DFT results

L10 VIr | HSE06 hybrid DFT (remark: without LO-TO splitting) | highest-frequency Γ mode without LO–TO splitting: 258 1/cm
PtAl4 (R-3m) | r2SCAN meta-GGA (remark: without LO-TO splitting) | highest-frequency Γ mode without LO–TO splitting: 378 1/cm
magnesium cyanamide (Pnma), at 3 GPa | r2SCAN meta-GGA (remark: without LO-TO splitting) | highest-frequency Γ mode without LO–TO splitting: 2189 1/cm
ordered Cd0.75Mg0.25S0.25Te0.75 (P3m1) | r2SCAN meta-GGA (remark: without LO-TO splitting) | highest-frequency Γ mode without LO–TO splitting: 282 1/cm
Zn5Ge (C2/m), on the lattice of Pd5Ge | DFT (PBEsol) (remark: without LO-TO splitting) | highest-frequency Γ mode without LO–TO splitting: 197 1/cm
RbHgBiF6 (P312) | PET-MAD-S 1.6 (machine-learned potential) (remark: without LO-TO splitting) | highest-frequency Γ mode without LO–TO splitting: 412 1/cm
Sc2AlN3 (I4/mmm), +2.25% uniaxial strain along [001] | GAM (remark: without LO-TO splitting) | highest-frequency Γ mode without LO–TO splitting: 655 1/cm
GaB3Sb2As2 (Cm) | DFT (PBEsol) (remark: without LO-TO splitting) | highest-frequency Γ mode without LO–TO splitting: 628 1/cm
V2BC (Amm2) | HSE06 hybrid DFT (remark: without LO-TO splitting) | highest-frequency Γ mode without LO–TO splitting: 682 1/cm
ordered MoSSe0.5Te0.5 (Cm), -1% biaxial strain in the (100) plane | PET-OMAD-S+D3(BJ) (machine-learned potential) (remark: without LO-TO splitting) | highest-frequency Γ mode without LO–TO splitting: 434 1/cm
calcium stannate (R-3), -3% uniaxial strain along [11-20], other dimensions held | r2SCAN meta-GGA (remark: without LO-TO splitting) | highest-frequency Γ mode without LO–TO splitting: 648 1/cm
InGa3P3As (R3m) | PET-OMAD-S (machine-learned potential) (remark: without LO-TO splitting) | highest-frequency Γ mode without LO–TO splitting: 360 1/cm
rhombohedral barium bismuthate (R-3), +0.8% uniaxial strain along [0001] | DFT (PBEsol) (remark: without LO-TO splitting) | highest-frequency Γ mode without LO–TO splitting: 478 1/cm; vs expt.: unstrained BaBiO3 (breathing-distorted perovskite, C2/m): highest zone-centre phonon 565 cm⁻¹ (Raman scattering)
B3Al3P2Sb4 (P3m1) | HSE06 hybrid DFT (remark: without LO-TO splitting) | highest-frequency Γ mode without LO–TO splitting: 833 1/cm
Ba2GaNbO6 (Fm-3m), +1.5% biaxial strain in the (111) plane | r2SCAN+D3(BJ)-ATM (remark: without LO-TO splitting) | highest-frequency Γ mode without LO–TO splitting: 751 1/cm
Mg2Cd2SSe2Te (Amm2) | PET-OMat-S (machine-learned potential) (remark: without LO-TO splitting) | highest-frequency Γ mode without LO–TO splitting: 302 1/cm
nickel ditelluride (Pnnm) | r2SCAN meta-GGA (remark: without LO-TO splitting) | highest-frequency Γ mode without LO–TO splitting: 192 1/cm
ScAu5 (F-43m) | DFT-LDA (remark: without LO-TO splitting) | highest-frequency Γ mode without LO–TO splitting: 286 1/cm
BaPtCd3 (I4mm) | HSE06 hybrid DFT (remark: without LO-TO splitting) | highest-frequency Γ mode without LO–TO splitting: 141 1/cm
SrSb2SnO6 (R3) | r2SCAN meta-GGA (remark: doubtful; without LO-TO splitting) | highest-frequency Γ mode without LO–TO splitting: 712 1/cm